Calculated properties

| Formula | Space group | Case | Theory | Remark | Result | measured |
|---|---|---|---|---|---|---|
| SnSeTe | - | isolated sheet | r2SCAN | - | electronic DOS in a window of about ±0.2 eV centered on the Fermi energy 0.495 states/eV per atom | - |
| RhIr5Al6 | P4/mmm | - | MACE-MPA-0 (machine-learned potential) | - | E_f -0.98 eV/atom | - |
| ordered Hf0.5Zr0.5N | No. 187 | - | PBEsol | doubtful | mean Fermi velocity ⟨v_F⟩ 4.815 10⁵ m/s | - |
| LaAsSe3 | No. 11 | on the lattice of LaAsS3 | AM05 | - | theoretical E_g^dir 0.499 eV | - |
| SiO2 | Cc | -3.6% uniaxial strain along [010], other dimensions held | HSE06@PBE | - | theoretical E_g^dir 7.616 eV | unstrained SiO2 (P42/mnm): optical gap = 8.75 eV (single crystal, 290 K, optical absorption threshold) |
| InGaNAs | R3m | +1% biaxial strain in the (11-20) plane | LDA | - | electronic DOS in a window of about ±0.2 eV centered on the Fermi energy 0.324 states/eV per atom; mean in-plane stress σ_∥ (positive = tensile) 1.159 GPa | - |
| NdOI | P4/nmm | - | LDA (VWN) | - | magnetic moment per atom 1.00 μB/atom | - |
| Zn2Sn5O7 | No. 12 | - | PBEsol | - | electron effective mass 0.30 mₑ | - |
| Sn4Ge3Si3 | Imm2 | - | revTPSS | doubtful: it includes the strain energy of another functional's geometry | E_f 0.12 eV/atom | - |
| VSSe | P-6m2 | spins ferromagnetic | WC | - | theoretical VBM–CBM gap 0.00 eV | - |
| Al2CuTi3 | No. 10 | +1% biaxial strain in the (001) plane | MACE-MPA-0 (machine-learned potential) | - | energy relative to the unstrained structure 2.443 meV atom⁻¹; mean in-plane stress σ_∥ (positive = tensile) 2.467 GPa | - |
| InGaS3 | Cm | -0.75% biaxial strain in the (010) plane | LDA | - | atomic volume 20.2 Å³/atom | - |